First-principles data

| formula | space group | case | theory | remark | result | experiment |
|---|---|---|---|---|---|---|
| YSbS3 | P21/m | Sn replacing Sb (Sn_{Sb}) | HSE06 hybrid DFT | - | transition level above valence band (+1/0) 0.17 eV; transition level below conduction band (+1/0) 1.22 eV; transition level above valence band (0/-1) 0.28 eV; transition level below conduction band (0/-1) 1.10 eV | - |
| anti-Ruddlesden–Popper Ca4Bi2O (001) on a cubic antiperovskite K3AuO (100) substrate | - | - | r2SCAN+rVV10 | - | work of separation 0.97 J/m² | - |
| LaOs2B2 | Fddd | 189Os Mössbauer spectrum | r2SCAN meta-GGA | - | quadrupole coupling (Os) 27.09 mm/s; field gradient Vzz (Os) 38.0 ×10²¹ V/m²; field gradient's asymmetry (Os) 0.44 | - |
| Gd2CoGe2 | C2/m | - | r2SCAN meta-GGA | - | energy above hull 0.0 meV/atom; states at Fermi level 0.54 per eV per atom; unenhanced Sommerfeld coefficient 6.30 mJ/(mol K²); density 8.46 g/cm³ | - |
| Ca8Pd3Au2 | Cmmm | 197Au Mössbauer spectrum | r2SCAN meta-GGA | - | quadrupole splitting (Au) -0.72 mm/s; field gradient Vzz (Au) -6.79 ×10²¹ V/m²; field gradient's asymmetry (Au) 0.03 | - |
| PbSnSe2 | P4/mmm | - | r2SCAN+rVV10 | - | states at Fermi level with spin-orbit coupling 0.014 per eV per atom | - |
| Hf3O3N2 | Cm | N antisite on the O site (N_{O}), Wyckoff position 2a (0.11, 0, 0.18) | r2SCAN with HSE06 band edges | further charges may be stable | transition level above valence band (0/-1) 0.48 eV; transition level below conduction band (0/-1) 4.07 eV | - |
| ScTiSbO6 | P-31c | Ti antisite on the Sb site (Ti_{Sb}), growth conditions most conducive to defect formation | r2SCAN with HSE06 band edges | - | formation energy with Fermi level in mid gap 0.01 eV | - |
| Co2NiRh | I4/mmm | - | r2SCAN + SOC | - | magnetic anisotropy constant -0.89 MJ/m³; magnetic anisotropy energy -0.087 meV per magnetic atom | - |
| LiSrMgAu2 | I-4m2 | - | r2SCAN meta-GGA | - | field gradient Vzz (Au) -23.4 ×10²¹ V/m²; field gradient's asymmetry (Au) 0.49; quadrupole coupling size (Au) 309 MHz | - |
| Th2AuSi3 | P-6m2 | - | r2SCAN meta-GGA | - | quadrupole coupling size (Au) 389 MHz; highest NQR line (Au) 195 MHz | - |
| SrIrO3 | R-3c | - | r2SCAN meta-GGA | - | quadrupole coupling size (Ir) 137 MHz; highest NQR line (Ir) 68.4 MHz | - |
| Sr3Ir2C | C2/c | - | r2SCAN meta-GGA | - | field gradient Vzz (Ir) -38.7 ×10²¹ V/m²; field gradient's asymmetry (Ir) 0.36; quadrupole coupling size (Ir) 763 MHz; highest NQR line (Ir) 390 MHz | - |
| LaCeCu2O2Te2 | Pm | - | r2SCAN meta-GGA | - | volume 20.2 Å³/atom | - |
| ScCo4Al8 | I4/mmm | - | r2SCAN meta-GGA | - | mean Bader charge (Sc) 1.51 e; mean Bader charge (Co) -2.74 e; mean Bader charge (Al) 1.18 e | - |
| Sr4Hf3IrO12 | P-1 | - | r2SCAN meta-GGA | - | calculated band gap with spin-orbit coupling 0.09 eV | - |
| BaCaSi | Pnma | electrons | HSE06 + SOC | - | highest power factor over relaxation time (300 K) 3.3 ×10¹⁰ W/(m K² s); highest power factor over relaxation time (600 K) 11 ×10¹⁰ W/(m K² s); highest power factor over relaxation time (900 K) 19 ×10¹⁰ W/(m K² s) | - |
| MnCrCl6 | C2 | - | r2SCAN + SOC | - | orbital moments (spins along b, Mn) -0.004 μB; orbital moments (spins along b, Cr) -0.015 μB; orbital moments (spins along [0.85 0 1], Mn) -0.003 μB; orbital moments (spins along [0.85 0 1], Cr) -0.015 μB | - |
| Y2Rh3Au | R-3m | - | r2SCAN meta-GGA | - | quadrupole coupling size (Au) 329 MHz; highest NQR line (Au) 164 MHz | - |
| Ba8IrPdAu2 | P2/m | 197Au Mössbauer spectrum | r2SCAN meta-GGA | - | quadrupole splitting (Au) 0.88 mm/s; field gradient Vzz (Au) 8.01 ×10²¹ V/m²; field gradient's asymmetry (Au) 0.48 | - |
| CaAuZn3 | Cmcm | - | r2SCAN meta-GGA | - | quadrupole coupling size (Au) 156 MHz; highest NQR line (Au) 79.0 MHz | - |
| C3H4LiN7O | P-1 | at 300 K | r2SCAN+rVV10 | - | median lifetime (heat carriers along the worst direction) 5.6 ps | - |
| Heusler Rh2MnSn | - | neutral Sn vacancy (V_{Sn}), at the Sn-rich extreme | r2SCAN meta-GGA | ends as Mn on Sn's site beside a vacancy of Mn | change of net moment -3.3 μB | - |
| monolayer BiOBr on HfSiS | - | - | r2SCAN+rVV10 with HSE06 band edges | this method failed a lab check: a barrier's change between two contacts, against spectra | electron barrier -0.144 eV | - |
| CoNi14Rh | Amm2 | - | r2SCAN + SOC | - | orbital moments (spins along c, Rh) 0.049 μB; orbital moments (spins along a, Rh) 0.049 μB | - |
| LaNi3Au2 | P6/mmm | 197Au Mössbauer spectrum | r2SCAN meta-GGA | - | quadrupole splitting (Au) -3.48 mm/s; field gradient Vzz (Au) -32.8 ×10²¹ V/m²; field gradient's asymmetry (Au) 0.00 | - |
| La5Pt4Au | Immm | - | r2SCAN meta-GGA | - | field gradient Vzz (Au) 7.40 ×10²¹ V/m²; field gradient's asymmetry (Au) 0.18; quadrupole coupling size (Au) 97.9 MHz; highest NQR line (Au) 49.2 MHz | - |
| BaLa2PtO5 | P4/mbm | Gd replacing La (Gd_{La}), growth conditions most conducive to defect formation | r2SCAN with HSE06 band edges | further charges may be stable | formation energy with Fermi level in mid gap 0.18 eV | - |
| Tl3SbS3 | R3m | Sb vacancy (V_{Sb}) | r2SCAN+rVV10 with HSE06 band edges | further charges may be stable | transition level below conduction band (-1/-3) 0.72 eV | - |
| Mn2PtAl | I-4m2 | - | r2SCAN + SOC | - | orbital moments (spins along b, Al) -0.002 μB; orbital moments (spins along [1 0 0.29], Al) -0.002 μB | - |
| SmBi | Fm-3m | - | r2SCAN+rVV10 | - | energy above hull 0.0 meV/atom; formation energy with spin-orbit coupling -1.172 eV/atom | formation enthalpy = -215.9 kJ/mol (powder, 300 K, direct isoperibolic reaction calorimetry) |
| Zr3IrAu2Zn3 | P-62m | - | r2SCAN meta-GGA | - | field gradient's asymmetry (Zr) 0.40; field gradient Vzz (Ir) 36.8 ×10²¹ V/m²; field gradient's asymmetry (Ir) 0.00 | - |